Calculated properties

| Compound | Space group | Case | Theory | Result | lab value |
|---|---|---|---|---|---|
| lithium tantalate | Cmcm | - | DFT (LDA) | volume 13 Å^3/atom | LiTaO3 (R3c): volume = 10.56 Å³/atom (diffraction) |
| HfWN2 | P-6m2 | -1.2% (0001) biaxial strain | DFT-PBE | strain component in the direction normal to (0001) 1.034 % | - |